Benchmark for orthorhombic PdSe2

Highest zone-center phonon (calculated without LO-TO splitting). Measurements give 271.5 cm⁻¹ (orthorhombic puckered pentagonal layered, 300 K, Raman). Calculations give 256 cm⁻¹ with revTPSS, 226 cm⁻¹ with vdW-DF2, 199 cm⁻¹ with rev-vdW-DF2, 288 cm⁻¹ with HSEsol, 196 cm⁻¹ with GGA-PBEsol, 202.2 cm⁻¹ with rVV10, 286 cm⁻¹ with PBE0, 266 cm⁻¹ with r²SCAN, 253 cm⁻¹ with GGA-PBE, 285 cm⁻¹ with HSE, 266 cm⁻¹ with r²SCAN+rVV10, 195 cm⁻¹ with DFT-LDA, 293 cm⁻¹ with r²SCAN0 and 199 cm⁻¹ with optB86b-vdW.

Volume. Experiment gives 21.20 Å³/atom (diffraction). Calculations give 22.33 Å³/atom with r²SCAN+D4, 22.24 Å³/atom with HSEsol, 25.03 Å³/atom with HSE, 24.87 Å³/atom with GGA-PBE, 22.88 Å³/atom with SCAN, 20.86 Å³/atom with HSE06+D3, 22.21 Å³/atom with optB88-vdW, 18.86 Å³/atom with DFT-LDA, 23.09 Å³/atom with r²SCAN, 19.33 Å³/atom with revPBE+D3, 22.51 Å³/atom with AM05, 19.69 Å³/atom with PBE+D3, 21.79 Å³/atom with OFR2 and 19.4 Å³/atom with GGA-PBEsol.

Density. Measurements give 6.77 g/cm³ (distorted pyrite-type orthorhombic). Calculations give 6.904 g/cm³ with rVV10, 7.13 g/cm³ with GGA-PBE, 7.02 g/cm³ with HSE06+D3, 6.34 g/cm³ with r²SCAN, 6.69 g/cm³ with r²SCAN+rVV10 and 6.59 g/cm³ with optB88-vdW.

Band gap. Measurements give 0.49 eV (layered pentagonal, 300 K, photoconductor spectral response) and 0.5 eV (layered pentagonal, optical transmission and reflection). Calculations give 0.84 eV with G0W0@r²SCAN, on the r²SCAN structure, 1.65 eV with PBE0, on the r²SCAN structure, 0.36 eV with r²SCAN with spin-orbit coupling, on the r²SCAN structure, 0.62 eV with LAK, 0.08 eV with mBJ, on the r²SCAN+rVV10 structure, 2.22 eV with PBE0, 0.75 eV with G0W0@PBE, on the r²SCAN structure, 0.00 eV with DFT-LDA, 0.00 eV with OFR2, 0.77 eV with DD-r²SCANH with spin-orbit coupling, on the r²SCAN structure, 0.36 eV with r²SCAN, 0.56 eV with HSE, 0.00 eV with GGA-PBEsol and 0.00 eV with AM05.